Calculated properties

Crystal; Space group; System; Theory; Remark; Result; expt.
CdP4; P21/c; -; GGA-PBEsol; without LO-TO splitting; highest zone-center phonon 469 cm⁻¹; -
scheelite-type LuVO4; I41/a; +1% biaxial strain in the (110) plane; PET-MAD-S 1.6 (machine-learned potential); -; volume 11 Å³ per atom; unstrained LuVO4 (I41/amd): volume 12.80 Å³/atom (298 K, diffraction)
Ti3AgN; P63/mmc; -; GGA-PBEsol; -; phonon-limited resistivity at 300 K 65 μΩ cm; -
Hf2CuRh; P4/mmm; -; HSE; -; theoretical band gap 0.0 eV; -
GaVO4; I41/a; -; GGA-PBEsol; -; formation energy -2.0 eV per atom; -
AgCuIn2Te4; I-42m; (001) plane strained biaxially by +1%; r²SCAN; -; lowest optical phonon at the zone centre (negative if imaginary) 37.88 cm⁻¹; -
WCuNi2; I-4m2; -; PET-OMat-S (machine-learned potential); -; lowest optical phonon at the zone centre (negative if imaginary) 163.1 cm⁻¹; -
Au3GaAlSb5; R3m; -; r²SCAN; -; density of states within about 0.2 eV of the Fermi level 0.498 states/eV per atom; -
CdIn2SiN4; I-42m; under an applied pressure of 10 GPa; HSE; without LO-TO splitting; highest zone-center phonon 852 cm⁻¹; -
ScSnIO6; P312; +2.4% biaxial strain parallel to (0001), zero out-of-plane strain; r²SCAN; -; "mean distance to the nearest neighbour 2.005 Å; shortest distance from O to its first shell of neighbours 1.905 Å; longest distance from O to its first shell of neighbours 2.145 Å"; -
scheelite-type SrMoO4; I41/a; (100) plane strained biaxially by +4.5%; r2SCAN+rVV10; -; theoretical band gap 4.1 eV; -
karrooite (MgTi2O5); -; -; r²SCAN; -; "lowest optical phonon at the zone centre (negative if imaginary) 120.5 cm⁻¹; mean lattice thermal conductivity at 300 K 9.630 W/(m K); mean lattice thermal conductivity at 300 K with a single isotope of each element 9.669 W/(m K)"; -
CaCd2ZnS4; R3m; -; GGA-PBEsol; without LO-TO splitting; highest zone-center phonon 340 cm⁻¹; -
ordered MgS0.5Te0.5; R3m; -; GGA-PBEsol; without LO-TO splitting; highest zone-center phonon 345 cm⁻¹; -
PN2F5; P1; -; PET-MAD-S 1.6+D3(BJ) (machine-learned potential); -; lowest optical phonon at the zone centre (negative if imaginary) 16.51 cm⁻¹; -
Ba2PdGa; R3m; -; GGA-PBEsol; -; formation energy -0.5 eV per atom; -